Calculations on ureyite (NaCrSi2O6) with B3LYP yield an isotropic shear modulus of 79.2 GPa, a polycrystalline elastic modulus E of 197 GPa, an orientation-averaged Poisson's ratio of 0.246, an elastic stiffness coefficient c11 of 215 GPa, an elastic stiffness coefficient c12 of 89.2 GPa and an elastic stiffness coefficient c13 of 57.2 GPa.

Calculations on stibnite Sb2S3 with r²SCAN0 yield an isotropic shear modulus of 12.9 GPa, a polycrystalline elastic modulus E of 32.0 GPa, an orientation-averaged Poisson's ratio of 0.239, an elastic stiffness coefficient c11 of 19.5 GPa, an elastic stiffness coefficient c12 of 11.6 GPa and an elastic stiffness coefficient c13 of 7.7 GPa.

Calculations on MnAl2O4 spinel (space group No. 227) with LDA yield an isotropic shear modulus of 77.5 GPa, a polycrystalline elastic modulus E of 207 GPa, an orientation-averaged Poisson's ratio of 0.335, an elastic stiffness coefficient c11 of 295 GPa, an elastic stiffness coefficient c12 of 166 GPa and an elastic stiffness coefficient c13 of 166 GPa. When MnAl2O4 (Fd-3m) is measured, the shear modulus is 88.7 GPa (single crystal, Brillouin scattering), the C11 is 271.3 GPa (single crystal, Brillouin scattering) and the C12 is 164.8 GPa (single crystal, Brillouin scattering).

Calculations on body-centered cubic Ta with rVV10 yield an isotropic shear modulus of 66.3 GPa, a polycrystalline elastic modulus E of 179 GPa, an orientation-averaged Poisson's ratio of 0.348, an elastic stiffness coefficient c11 of 260 GPa, an elastic stiffness coefficient c12 of 165 GPa and an elastic stiffness coefficient c13 of 165 GPa. As measured, it has a shear modulus of 68.7 GPa (single crystal, resonant ultrasound spectroscopy), a Young's modulus of 186 GPa (wire), a Poisson's ratio of 0.35 (bcc, soft annealed), a C11 of 260.9 GPa (single crystal, 298 K) and a C12 of 157.4 GPa (single crystal, 300 K).

With optB86b-vdW, we obtain for calcite-type CoCO3 an isotropic shear modulus of 56.9 GPa, a polycrystalline elastic modulus E of 149 GPa, an orientation-averaged Poisson's ratio of 0.309, an elastic stiffness coefficient c11 of 248 GPa, an elastic stiffness coefficient c12 of 114 GPa and an elastic stiffness coefficient c13 of 82.6 GPa.

With r²SCAN+D4, we obtain for MnP-type NiSi (space group Pnma) an isotropic shear modulus of 93.5 GPa, a polycrystalline elastic modulus E of 240 GPa, an orientation-averaged Poisson's ratio of 0.284, an elastic stiffness coefficient c11 of 304 GPa, an elastic stiffness coefficient c12 of 180 GPa and an elastic stiffness coefficient c13 of 97.0 GPa. Experiment gives NiSi (Pnma) a Young's modulus of 132 GPa (average for polycrystalline thin film).

With B3LYP, we obtain for tetragonal MoSi2 an isotropic shear modulus of 178 GPa, a polycrystalline elastic modulus E of 411 GPa, an orientation-averaged Poisson's ratio of 0.155, an elastic stiffness coefficient c11 of 394 GPa, an elastic stiffness coefficient c12 of 98.5 GPa and an elastic stiffness coefficient c13 of 80.8 GPa. Experiment gives MoSi2 (I4/mmm) a shear modulus of 164.8 GPa (tetragonal, about 95% dense, 5.991 g/cc), a Young's modulus of 440 GPa (at room temperature), a Poisson's ratio of 0.17 (ceramic), a C11 of 410 GPa (C11b, single crystal, 0 K values), a C12 of 104.2 GPa and a C13 of 83.8 GPa.

Calculations on alpha-AlO(OH) with revPBE yield an isotropic shear modulus of 103 GPa, a polycrystalline elastic modulus E of 243 GPa, an orientation-averaged Poisson's ratio of 0.183, an elastic stiffness coefficient c11 of 273 GPa, an elastic stiffness coefficient c12 of 85.5 GPa and an elastic stiffness coefficient c13 of 51.9 GPa. As measured, it has a shear modulus of 117.2 GPa (by Brillouin spectroscopy, on a single crystal).

With BEEF-vdW, we obtain for mullite-type BiMn2O5 an isotropic shear modulus of 65.1 GPa, a polycrystalline elastic modulus E of 166 GPa, an orientation-averaged Poisson's ratio of 0.276, an elastic stiffness coefficient c11 of 140 GPa, an elastic stiffness coefficient c12 of 92.5 GPa and an elastic stiffness coefficient c13 of 68.5 GPa.

With HSEsol, we obtain for chalcopyrite CuGaS2 (space group No. 122) an isotropic shear modulus of 39.4 GPa, a polycrystalline elastic modulus E of 103 GPa, an orientation-averaged Poisson's ratio of 0.307, an elastic stiffness coefficient c11 of 120 GPa, an elastic stiffness coefficient c12 of 71.0 GPa and an elastic stiffness coefficient c13 of 73.3 GPa.

With HSEsol, we obtain for orthorhombic CeNiC2 (space group No. 38) an isotropic shear modulus of 90.9 GPa, a polycrystalline elastic modulus E of 226 GPa, an orientation-averaged Poisson's ratio of 0.244, an elastic stiffness coefficient c11 of 185 GPa, an elastic stiffness coefficient c12 of 68.0 GPa and an elastic stiffness coefficient c13 of 93.3 GPa.

With r²SCAN+rVV10, we obtain for cubic Sc2O3 (space group No. 206) an isotropic shear modulus of 87.1 GPa, a polycrystalline elastic modulus E of 226 GPa, an orientation-averaged Poisson's ratio of 0.297, an elastic stiffness coefficient c11 of 290 GPa, an elastic stiffness coefficient c12 of 133 GPa and an elastic stiffness coefficient c13 of 133 GPa. In experiments on it, the shear modulus is 90.52 GPa (sonic resonance), the Young's modulus is 225 GPa (ceramic) and the Poisson's ratio is 0.288 (polycrystal, 99.8% dense, ultrasonic pulse-echo).

Calculations on chalcopyrite CuGaSe2 (space group I-42d) with HSE06+D3 yield an isotropic shear modulus of 31.7 GPa, a polycrystalline elastic modulus E of 83.3 GPa, an orientation-averaged Poisson's ratio of 0.314, an elastic stiffness coefficient c11 of 100 GPa, an elastic stiffness coefficient c12 of 60.9 GPa and an elastic stiffness coefficient c13 of 62.4 GPa.

Calculations on orthorhombic BaV2O6·H2O (space group No. 19) with LDA yield an isotropic shear modulus of 19.2 GPa, a polycrystalline elastic modulus E of 49.5 GPa, an orientation-averaged Poisson's ratio of 0.291, an elastic stiffness coefficient c11 of 71.2 GPa, an elastic stiffness coefficient c12 of 36.1 GPa and an elastic stiffness coefficient c13 of 27.4 GPa.

Calculations on ZrGeO4 (space group I41/a) with HSE06+D3 yield an isotropic shear modulus of 104 GPa, a polycrystalline elastic modulus E of 273 GPa, an orientation-averaged Poisson's ratio of 0.312, an elastic stiffness coefficient c11 of 445 GPa, an elastic stiffness coefficient c12 of 187 GPa and an elastic stiffness coefficient c13 of 147 GPa.

With revTPSS, we obtain for hexagonal Ti2InC (space group No. 194) an isotropic shear modulus of 108 GPa, a polycrystalline elastic modulus E of 258 GPa, an orientation-averaged Poisson's ratio of 0.194, an elastic stiffness coefficient c11 of 305 GPa, an elastic stiffness coefficient c12 of 70.5 GPa and an elastic stiffness coefficient c13 of 61.2 GPa.

Calculations on skutterudite IrAs3 with r²SCAN yield an isotropic shear modulus of 97.3 GPa, a polycrystalline elastic modulus E of 238 GPa, an orientation-averaged Poisson's ratio of 0.224, an elastic stiffness coefficient c11 of 285 GPa, an elastic stiffness coefficient c12 of 72.8 GPa and an elastic stiffness coefficient c13 of 72.8 GPa.

Calculations on monoclinic Cu2GeS3 with r²SCAN+D3 yield an isotropic shear modulus of 37.3 GPa, a polycrystalline elastic modulus E of 97.8 GPa, an orientation-averaged Poisson's ratio of 0.311, an elastic stiffness coefficient c11 of 150 GPa, an elastic stiffness coefficient c12 of 60.6 GPa and an elastic stiffness coefficient c13 of 51.5 GPa.

With r²SCAN+D4, we obtain for cubic GaV4S8 an isotropic shear modulus of 52.5 GPa, a polycrystalline elastic modulus E of 131 GPa, an orientation-averaged Poisson's ratio of 0.244, an elastic stiffness coefficient c11 of 143 GPa, an elastic stiffness coefficient c12 of 56.1 GPa and an elastic stiffness coefficient c13 of 56.1 GPa.

With r²SCAN+D3, we obtain for scheelite-type BaMoO4 (space group No. 88) an isotropic shear modulus of 26.3 GPa, a polycrystalline elastic modulus E of 69.8 GPa, an orientation-averaged Poisson's ratio of 0.324, an elastic stiffness coefficient c11 of 101 GPa, an elastic stiffness coefficient c12 of 59.8 GPa and an elastic stiffness coefficient c13 of 47.0 GPa.

With SCAN, we obtain for cubic YbAs (space group No. 225) an isotropic shear modulus of 34.5 GPa, a polycrystalline elastic modulus E of 88.2 GPa, an orientation-averaged Poisson's ratio of 0.278, an elastic stiffness coefficient c11 of 162 GPa, an elastic stiffness coefficient c12 of 18.3 GPa and an elastic stiffness coefficient c13 of 18.3 GPa. As measured, it has a C11 of 250.5 GPa (NaCl structure, single crystal, Brillouin scattering) and a C12 of 147.8 GPa (NaCl structure, single crystal, Brillouin scattering).

Calculations on orthorhombic YAlO3 with GGA-PBE yield an isotropic shear modulus of 112 GPa, a polycrystalline elastic modulus E of 280 GPa, an orientation-averaged Poisson's ratio of 0.254, an elastic stiffness coefficient c11 of 293 GPa, an elastic stiffness coefficient c12 of 128 GPa and an elastic stiffness coefficient c13 of 118 GPa.

Calculations on hexagonal La2O3 (space group P-3m1) with AM05 yield an isotropic shear modulus of 41.1 GPa, a polycrystalline elastic modulus E of 111 GPa, an orientation-averaged Poisson's ratio of 0.345, an elastic stiffness coefficient c11 of 209 GPa, an elastic stiffness coefficient c12 of 126 GPa and an elastic stiffness coefficient c13 of 82.5 GPa.

With RPBE, we obtain for cubic SrF2 (space group Fm-3m) an isotropic shear modulus of 28.1 GPa, a polycrystalline elastic modulus E of 72.0 GPa, an orientation-averaged Poisson's ratio of 0.281, an elastic stiffness coefficient c11 of 104 GPa, an elastic stiffness coefficient c12 of 29.9 GPa and an elastic stiffness coefficient c13 of 29.9 GPa. Measurements on it find a shear modulus of 34.5 GPa, a Young's modulus of 88 GPa (298 K), a Poisson's ratio of 0.29 (cubic, 293 K, polycrystal average from single-crystal data), a C11 of 123.5 GPa (fluorite, single crystal, 300 K, ultrasonic) and a C12 of 43.05 GPa (fluorite, single crystal, 300 K, ultrasonic).

Calculations on zircon-type LuPO4 (space group No. 141) with LDA yield an isotropic shear modulus of 77.9 GPa, a polycrystalline elastic modulus E of 204 GPa, an orientation-averaged Poisson's ratio of 0.307, an elastic stiffness coefficient c11 of 332 GPa, an elastic stiffness coefficient c12 of 40.3 GPa and an elastic stiffness coefficient c13 of 115 GPa. Experimentally, it has a shear modulus of 73.3 GPa (Hill average of elastic constants measured by Brillouin scattering), a Young's modulus of 192.1 GPa (Hill average of elastic constants measured by Brillouin scattering), a Poisson's ratio of 0.31 (Hill average of elastic constants measured by Brillouin scattering), a C11 of 320 GPa (Brillouin scattering), a C12 of 36 GPa (Brillouin scattering) and a C13 of 115 GPa (Brillouin scattering).

Calculations on hexagonal WB4 (space group No. 194) with BLYP yield an isotropic shear modulus of 178 GPa, a polycrystalline elastic modulus E of 439 GPa, an orientation-averaged Poisson's ratio of 0.230, an elastic stiffness coefficient c11 of 506 GPa, an elastic stiffness coefficient c12 of 104 GPa and an elastic stiffness coefficient c13 of 97.2 GPa.

Calculations on zinc-blende BP (space group F-43m) with HSEsol yield an isotropic shear modulus of 177 GPa, a polycrystalline elastic modulus E of 399 GPa, an orientation-averaged Poisson's ratio of 0.129, an elastic stiffness coefficient c11 of 371 GPa, an elastic stiffness coefficient c12 of 82.7 GPa and an elastic stiffness coefficient c13 of 82.7 GPa. In experiments on BP (F-43m), the shear modulus is 136 GPa, the Young's modulus is 324 GPa, the Poisson's ratio is 0.19, the C11 is 315 GPa (cubic, single crystal, 298 K) and the C12 is 100 GPa (zincblende, 298 K, Brillouin scattering).

With r²SCAN, we obtain for A15 Cr3Si an isotropic shear modulus of 161 GPa, a polycrystalline elastic modulus E of 354 GPa, an orientation-averaged Poisson's ratio of 0.100, an elastic stiffness coefficient c11 of 386 GPa, an elastic stiffness coefficient c12 of 28.4 GPa and an elastic stiffness coefficient c13 of 28.4 GPa. In experiments on it, the shear modulus is 137 GPa, the Young's modulus is 350 GPa, the Poisson's ratio is 0.286, the C11 is 415.5 GPa (single crystal, ultrasonic wave speeds) and the C12 is 98.7 GPa.

Calculations on monoclinic NbSe3 (space group No. 11) with GGA-PBE yield an isotropic shear modulus of 11.3 GPa, a polycrystalline elastic modulus E of 27.7 GPa, an orientation-averaged Poisson's ratio of 0.231, an elastic stiffness coefficient c11 of 7.3 GPa, an elastic stiffness coefficient c12 of 3.6 GPa and an elastic stiffness coefficient c13 of 9.3 GPa. As measured, it has a Young's modulus of 250 GPa (298 K, along chain axis, vibrating reed).

Calculations on sellaite (MgF2) with rVV10 yield an isotropic shear modulus of 50.3 GPa, a polycrystalline elastic modulus E of 129 GPa, an orientation-averaged Poisson's ratio of 0.282, an elastic stiffness coefficient c11 of 133 GPa, an elastic stiffness coefficient c12 of 90.8 GPa and an elastic stiffness coefficient c13 of 62.1 GPa. Experimentally, it has a shear modulus of 53.9 GPa, a Young's modulus of 114 GPa (polycrystal, hot-pressed), a Poisson's ratio of 0.271 (polycrystal, 293 K, hot pressed), a C11 of 140 GPa (single crystal, at 273 or 293 K), a C12 of 89.5 GPa (sellaite, single crystal) and a C13 of 62 GPa (single crystal).

With r²SCANh, we obtain for monazite LaPO4 an isotropic shear modulus of 54.9 GPa, a polycrystalline elastic modulus E of 143 GPa, an orientation-averaged Poisson's ratio of 0.299, an elastic stiffness coefficient c11 of 257 GPa, an elastic stiffness coefficient c12 of 74.8 GPa and an elastic stiffness coefficient c13 of 71.8 GPa. Experimentally, it has a shear modulus of 58 GPa (polycrystal), a Young's modulus of 133 GPa (monazite) and a Poisson's ratio of 0.28 (monazite).

Calculations on pyrite-type PtSb2 (space group Pa-3) with HSE06 yield an isotropic shear modulus of 74.7 GPa, a polycrystalline elastic modulus E of 187 GPa, an orientation-averaged Poisson's ratio of 0.249, an elastic stiffness coefficient c11 of 259 GPa, an elastic stiffness coefficient c12 of 56.5 GPa and an elastic stiffness coefficient c13 of 56.5 GPa. Experiment gives PtSb2 (Pa-3) a C11 of 260 GPa (pyrite, single crystal, 298 K, ultrasonic pulse-echo) and a C12 of 68 GPa (pyrite, single crystal, 298 K, ultrasonic pulse-echo).